Formula & Space group & observed & Method & V/N [Å3/atom] \\
\hline
rock-salt LaS & Fm-3m & volume = 25.08 Å³/atom (diffraction) & SevenNet-0 (machine-learned potential) & 25 \\
Si$_4$Ge$_3$Sn & Pm, #6 & - & HSEsol+SOC & 22 \\
La$_4$TeSe$_3$S$_2$ & Pm, #6 & - & LDA & 31 \\
Sr$_2$YLaIr & P4/mmm, #123 & - & PET-MAD-S 1.6 (machine-learned potential) & 39 \\